DFT results

LDA (VWN) gives TaHfO₄ (#123) a density of electronic states g(E) within roughly 0.2 eV on either side of the Fermi level of 0.718 states/eV per atom.
DFT-PBEsol gives CoPtGeSi (#6) (+1.5% biaxial strain in the (100) plane) a cell volume per atom of 14 Å³/atom.
DFT-PBE predicts that B1 zirconium nitride (+2% biaxial strain in the (001) plane) has a lowest optical phonon frequency at Γ (imaginary shown as negative) of 423.5 cm-1.
DFT (LDA) gives InZnScO₄ (#160) a density of 5.595 g/cm³, an avg. NN distance rNN of 2.021 Å, a unit cell dimension a of 3.410 Å, a lattice constant c of 25.57 Å and an average of the 5 shortest interatomic distances from the In site of 2.053 Å.
PET-OMat-S (machine-learned potential) gives Mn₄HfSc (#216) a cell volume per atom of 14 Å³/atom.
PBE+D3(BJ) gives WTaS₂Se₂ (#156) (-1.2% uniaxial strain along [1-100]) (remark: doubtful: the average over energy may be far from the value at the Fermi level itself, and can even change the other way) a density of electronic states g(E) within roughly 0.4 eV on either side of the Fermi level of 0.355 states/eV per atom.
PET-MAD-S 1.6+D3(BJ) (machine-learned potential) gives CdPbSe₂ (#156) a cell volume per atom of 33 Å³/atom.
DFT-PBEsol predicts that SnIn₄Ag₃ (#6) has a density of electronic states g(E) within roughly 0.2 eV on either side of the Fermi level of 0.371 states/eV per atom.
EAM (force field) predicts that Pd₅Pt₃ (#35) has a B0 of 256 GPa.
DFT-PBE gives BiSc₃O₆ (#155) (R3 order with 38% unlike pairs) (remark: doubtful) a conduction-band effective mass of 1.93 m_0.
vdW-DF-cx predicts that ordered Mg₀.₅Zn₀.₅O (#166) has a cell volume per atom of 10 Å³/atom.
MACE-MPA-0 (machine-learned potential) predicts that TiBi₂MgO₆ (#146) has a ΔEf of -2.2 eV atom⁻¹.
PBE+D3(BJ) predicts that CaMgAsI (Pmm2) (+2% biaxial strain in the (001) plane) has a lowest optical phonon frequency at Γ (imaginary shown as negative) of 38.47 cm-1.
DFT-PBEsol gives Si₂CGe (#6) (+1.6% uniaxial strain along [001]) a longest Si bond length in the first coordination shell of 2.389 Å.
DFT-r2SCAN gives InKCs₂I₆ (#225) (+1.2% biaxial strain in the (001) plane) a cell volume per atom of 50 Å³/atom.
MACE-MPA-0 (machine-learned potential) gives PtPdCo (#107) a cell volume per atom of 14 Å³/atom.
DFT-PBE predicts that BeGeSb2 (P3m1) has a density of electronic states g(E) within roughly 0.2 eV on either side of the Fermi level of 0.153 states/eV per atom and a mean Fermi speed of 4.874 10⁵ m/s.
MS2 predicts that SnCoAg₂ (#129) has a calculated band gap Eg of 0.0 eV.
DFT-PBE gives Ni₅Fe₃Mn₂ (#10) (+3% biaxial strain in the (001) plane) a density of electronic states g(E) within roughly 0.2 eV on either side of the Fermi level of 0.738 states/eV per atom, a spin polarisation near the Fermi level of -48.15 %, a maximum local spin moment of 3.404 μB, a strain energy of 15.19 meV/atom and an average in-plane stress (tensile positive) of 6.254 GPa.
DFT-PBE predicts that GaIrCu₂ (#225) has a density of electronic states g(E) within roughly 0.2 eV on either side of the Fermi level of 0.449 states/eV per atom and a mean Fermi speed of 6.816 10⁵ m/s.
AM05 gives rock-salt silver bromide (-1% biaxial strain in the (111) plane) (remark: without LO-TO splitting) a highest phonon wavenumber at q = 0 (without LO–TO splitting) of 89 cm-1. In the lab, unstrained AgBr (Fm-3m) shows a highest zone-centre phonon of 79 cm⁻¹ (290 K, far-infrared reflection).
DFT-r2SCAN gives MnTe (P63/mmc) (+3% biaxial strain in the (11-20) plane) (remark: doubtful: the gap is so narrow that the bands may be crossed or inverted) a calculated Eg^dir of 0.735 eV. Experimentally, unstrained MnTe (NiAs type, P63/mmc) has a smallest direct gap of 1.3 eV (approximate).
GLLB-SC predicts that SnHfO₄ (#65) (+1.6% biaxial strain in the (100) plane) has a conduction-band effective mass of 0.36 m_0.
DFT-PBEsol predicts that ordered Sr₀.₅Ca₀.₅ZrO₃ (#65) has a conduction-band effective mass of 0.52 m_0.
PBEsol+SOC predicts that zinc-blende Sn₀.₅Ge₀.₅ has a cell volume per atom of 29 Å³/atom.
DFT (LDA) gives HgCdSTe (R3m) (+1.5% biaxial strain in the (10-10) plane) a cell volume per atom of 29 Å³/atom.
GW (G0W0@PBE) gives HgZnS2 (P63mc) a calculated band gap Eg of 1.0 eV.
PET-OMAD-S (machine-learned potential) gives hafnium oxide (#137) (+1.5% uniaxial strain along [100]) a cell volume per atom of 11 Å³/atom. Measurements on unstrained HfO2 (P21/c) find a volume of 11.53 Å³/atom (diffraction).
DFT-PBEsol gives CdZnTe2 (Cm) (-1.5% biaxial strain in the (001) plane) a calculated band gap Eg of 0.9 eV.
PBE+D3(BJ) predicts that MoTiS₂Se₂ (#187) has a ΔEf of -1.0 eV atom⁻¹.
DFT (LDA) predicts that Sn2Ge5Si (I-42m) has a calculated band gap Eg of 0.0 eV.
DFT-r2SCAN predicts that Cd3Hg3Zn2Se8 (Cmm2) has a ΘD (elastic) of 182.1 K.